formula; space group; case; method; result; observed
As2 Nb5 V1; P-4m2; -; r2SCAN; average volume per atom 16.3 Å^3/atom; -
CsCl-type MnHg; -; -; PW91; "electronic density of states near the Fermi level (within about 0.4 eV) 0.568 states/eV per atom; largest local magnetic moment (spin contribution) 4.021 μ_B"; ordered moment 3.9 μB (for Mn, neutron diffraction)
Al4 As2 P1 Sb1; Cm; (010) face, 6.1 Å thick film; optB88-vdW; surface energy per unit area 0.88 J/m²; -
1T-stannic selenide; -; two-dimensional crystal, layer count 4; PBE+D3; calculated band-gap energy 0.51 eV; bulk SnSe2 (1T layered hexagonal (trigonal), P-3m1): band gap 1.0 eV (optical absorption)